DFT results

- Mo₆RhNi (space group Pm3̄): r2SCAN N(E) within ~0.2 eV of E_F 1.190 states/eV per atom
- D019 Ni₃Sn, +2.4% strain applied along the [11̄00] axis: LDA N(E) within ~0.2 eV of E_F 0.626 states/eV per atom
- TaWAu8 (space group Cmmm): r2SCAN+SOC N(E) within ~0.2 eV of E_F 0.422 states/eV per atom
- β-tungsten diphosphide, under biaxial strain of -1% in the (001) plane: r2SCAN+SOC N(E) within ~0.2 eV of E_F 0.161 states/eV per atom, strain energy per atom 3.891 meV per atom, average in-plane stress (σ_xx + σ_yy)/2 (tensile > 0) -4.317 GPa
- SrTiPt (space group P4/nmm), on the lattice of SrHfPt: HSE12s N(E) within ~0.2 eV of E_F 0.903 states/eV per atom
- Ba2Zn2Al (space group Immm), on the lattice of Sr2Zn2Al: MS2 N(E) within ~0.2 eV of E_F 0.687 states/eV per atom
- Zr4BN3 (space group Pm-3m): HSE06 N(E) within ~0.2 eV of E_F 0.263 states/eV per atom
- ordered Hf₀.₅Ti₀.₅Zn (space group P4mm), cell parameters taken from HfTiAg₂: OFR2 N(E) within ~0.2 eV of E_F 0.720 states/eV per atom, average v_F 3.488 10⁵ m/s
- L10 FePt (space group P4/mmm), +3% uniaxial strain along [100], other dimensions held: HSE06 N(E) within ~0.2 eV of E_F 0.460 states/eV per atom, near-E_F spin polarization -55.03 %, maximum site-projected spin moment 3.549 μB, strain energy per atom 12.93 meV per atom, uniaxial tensile stress (negative in compression) 8.127 GPa [lab value: FePt (P4/mmm): ordered moment = 2.8 μB (for Fe, by neutron diffraction, on a bulk sample)]
- ScHf₂Rh₃ (space group P4/mmm): r2SCAN+SOC N(E) within ~0.2 eV of E_F 0.741 states/eV per atom
- Zr2CO (space group R3m): PBEsol N(E) within ~0.2 eV of E_F 0.165 states/eV per atom, average v_F 4.249 10⁵ m/s, G_H 120.4 GPa, modulus of elasticity (Hill average) 303.6 GPa, c11 406.8 GPa, c12 100.6 GPa
- BaCrNiAs₂ (space group I4̄m2): PBEsol N(E) within ~0.2 eV of E_F 0.523 states/eV per atom, near-E_F spin polarization 52.02 %, maximum site-projected spin moment 2.059 μB
- Zr4ZnInN2 (space group P-6m2), on the lattice of Ti4ZnInN2: r2SCAN N(E) within ~0.2 eV of E_F 0.347 states/eV per atom
- BaAg2Al3 (space group P6/mmm): r2SCAN+D3(BJ)-ATM N(E) within ~0.2 eV of E_F 0.336 states/eV per atom
- VGeP (space group P4/nmm): LDA N(E) within ~0.2 eV of E_F 0.320 states/eV per atom
- MgIn₃ (space group I4/mmm): HSE06 N(E) within ~0.2 eV of E_F 0.367 states/eV per atom, average v_F 13.16 10⁵ m/s